We ran PBE on P2TeO8 [Pnnm, no. 58] and found that its lattice constant a is 7.040 Å, its lattice constant b is 7.757 Å, its lattice constant c is 5.206 Å, its density is 3.710 g/cm³, its mean distance to the nearest neighbour is 1.585 Å and its shortest distance from O to its first shell of neighbours is 1.457 Å. When Hf3SSe5 [R3, no. 146] (ε_biax = -1% in the (0001) plane) is calculated with r2SCAN+D3(BJ), the lattice constant a is 6.382 Å, the lattice constant c is 18.57 Å, the density is 7.317 g/cm³, the mean distance to the nearest neighbour is 2.596 Å, the shortest distance from S to its first shell of neighbours is 2.525 Å and the longest distance from S to its first shell of neighbours is 2.525 Å. When AgMg14Sb [P-6m2, no. 187] (uniaxially strained by -1% along [0001]) is calculated with r²SCAN, the lattice constant a is 6.283 Å, the lattice constant c is 10.12 Å, the density is 2.735 g/cm³, the mean distance to the nearest neighbour is 3.074 Å, the shortest distance from Ag to its first shell of neighbours is 3.052 Å and the longest distance from Ag to its first shell of neighbours is 3.142 Å. When SnMn3C [R-3m, no. 166] is calculated with PBE, the lattice constant a is 5.442 Å, the lattice constant c is 7.073 Å, the density is 8.115 g/cm³ and the mean distance to the nearest neighbour is 2.116 Å. When Sn2Au2CuAg [Immm, no. 71] (ε_biax = +2% in the (010) plane) is calculated with PBE, the lattice constant a is 4.108 Å, the lattice constant b is 4.161 Å, the lattice constant c is 14.12 Å, the density is 11.04 g/cm³, the mean distance to the nearest neighbour is 2.815 Å and the shortest distance from Sn to its first shell of neighbours is 2.826 Å. We ran r2SCAN+D3(BJ) on WMo3S8 [Pmm2] and found that its lattice constant a is 3.169 Å, its lattice constant b is 12.34 Å, its lattice constant c is 5.490 Å, its density is 5.632 g/cm³, its mean distance to the nearest neighbour is 2.400 Å and its shortest distance from W to its first shell of neighbours is 2.397 Å. We ran r²SCAN on TiZrS4 [R-3m] (at 10 GPa) and found that its lattice constant a is 4.551 Å, its lattice constant c is 33.23 Å, its density is 4.469 g/cm³, its mean distance to the nearest neighbour is 2.448 Å and its mean distance from the S site to its first shell of neighbours is 2.822 Å. We ran r²SCAN on SnHfO4 [P4/mmm, no. 123] and found that its lattice constant a is 3.578 Å, its lattice constant c is 5.060 Å, its density is 9.260 g/cm³, its mean distance to the nearest neighbour is 2.189 Å, its shortest distance from Hf to its first shell of neighbours is 2.188 Å and its longest distance from Hf to its first shell of neighbours is 2.188 Å. We ran PBEsol on BiSrSbO6 [P312, no. 149] (15 GPa) and found that its lattice constant a is 5.353 Å, its lattice constant c is 4.815 Å, its density is 7.147 g/cm³, its mean distance to the nearest neighbour is 2.033 Å, its shortest distance from Bi to its first shell of neighbours is 2.076 Å and its longest distance from Bi to its first shell of neighbours is 2.076 Å. We ran PBE+D3(BJ) on HfPtSe4 [P2/m] (at 4 GPa) and found that its lattice constant a is 5.632 Å, its lattice constant b is 3.697 Å, its lattice constant c is 5.947 Å, its density is 9.257 g/cm³ and its mean distance to the nearest neighbour is 2.560 Å. We ran PBEsol on GeSi5 [P3m1] and found that its lattice constant a is 3.868 Å, its lattice constant c is 9.471 Å, its density is 2.883 g/cm³ and its mean distance to the nearest neighbour is 2.358 Å. When AlGa2ScO6 [R3, no. 146] (uniaxially strained by +0.5% along [11-20]) is calculated with PBE, the lattice constant a is 5.092 Å, the lattice constant c is 13.57 Å, the density is 5.010 g/cm³, the mean distance to the nearest neighbour is 1.942 Å, the shortest distance from O to its first shell of neighbours is 1.905 Å and the longest distance from O to its first shell of neighbours is 2.207 Å. When HfSeTe [C2/m] is calculated with PBE+D3(BJ), the lattice constant a is 14.24 Å, the lattice constant b is 3.805 Å, the lattice constant c is 6.589 Å, the density is 7.958 g/cm³, the mean distance to the nearest neighbour is 2.733 Å and the β of the conventional cell is 115.8 °. When Zn3SeTe2 [P3m1, no. 156] is calculated with PBEsol, the lattice constant a is 4.197 Å, the lattice constant c is 10.26 Å, the density is 5.627 g/cm³ and the mean distance to the nearest neighbour is 2.533 Å. We ran PBEsol on Nb4VC2N3 [Cm] (-2% biaxial strain in the (001) plane) and found that its lattice constant a is 10.04 Å, its lattice constant b is 3.024 Å, its lattice constant c is 7.607 Å, its density is 8.039 g/cm³, its mean distance to the nearest neighbour is 2.107 Å and its shortest distance from V to its first shell of neighbours is 2.026 Å. When ordered Ta0.5Nb0.5Co2 [P-6m2, no. 187] is calculated with PBEsol, the lattice constant a is 4.696 Å, the lattice constant c is 7.655 Å, the density is 11.58 g/cm³ and the mean distance to the nearest neighbour is 2.471 Å. When ordered Zr0.5Ti0.5Si [Pmc2_1, no. 26] (ε_biax = -2.4% in the (001) plane) is calculated with PBEsol, the lattice constant a is 3.612 Å, the lattice constant b is 5.015 Å, the lattice constant c is 6.890 Å, the density is 5.196 g/cm³, the mean distance to the nearest neighbour is 2.492 Å and the shortest distance from Si to its first shell of neighbours is 2.383 Å. We ran PBE on Al3PAs2 [Imm2, no. 44] (uniaxially strained by +2% along [100]) and found that its lattice constant a is 4.081 Å, its lattice constant b is 11.99 Å, its lattice constant c is 5.597 Å, its density is 3.174 g/cm³, its mean distance to the nearest neighbour is 2.425 Å and its shortest distance from As to its first shell of neighbours is 2.478 Å. When orthorhombic calcium chloride [Pnnm, no. 58] is calculated with PBEsol, the lattice constant a is 6.188 Å, the lattice constant b is 6.417 Å, the lattice constant c is 4.127 Å, the density is 2.249 g/cm³ and the mean distance to the nearest neighbour is 2.719 Å. Experiment gives it a = 6.261, b = 6.429, c = 4.167 Å (298 K, X-ray powder diffraction, on the paper's own axes) and a density of 2.15 g/cm³ (hydrophilite). We ran r²SCAN on ordered Ga0.4Al0.6P0.8As0.2 [Imm2, no. 44] and found that its lattice constant a is 3.893 Å, its lattice constant b is 3.893 Å, its lattice constant c is 27.52 Å, its density is 3.339 g/cm³ and its mean distance to the nearest neighbour is 2.377 Å. When SnPbCs2F6 [P4/mmm, no. 123] is calculated with r²SCAN, the lattice constant a is 4.789 Å, the lattice constant c is 9.549 Å, the density is 5.351 g/cm³ and the mean distance to the nearest neighbour is 2.570 Å. We ran PBE on SnSi4Ge5 [Cm] (+1.2% biaxial strain in the (010) plane) and found that its lattice constant a is 13.57 Å, its lattice constant b is 4.028 Å, its lattice constant c is 10.03 Å, its density is 4.134 g/cm³, its mean distance to the nearest neighbour is 2.465 Å and its shortest distance from Ge to its first shell of neighbours is 2.436 Å. We ran PBEsol on a sheet of P (+0.8% uniaxial strain along a shortest lattice vector) and found that its lattice constant a is 3.315 Å, its lattice constant b is 4.392 Å, its mean distance to the nearest neighbour is 2.225 Å, its height between the outermost atoms is 2.124 Å, its shortest distance from P to its first shell of neighbours is 2.225 Å and its longest distance from P to its first shell of neighbours is 2.240 Å. We ran PBE on B2 GaCo and found that its lattice constant a is 2.881 Å, its density is 8.931 g/cm³, its mean distance to the nearest neighbour is 2.495 Å, its shortest distance from Ga to its first shell of neighbours is 2.495 Å and its longest distance from Ga to its first shell of neighbours is 2.495 Å. Experiment gives it a = 2.86 Å (B2).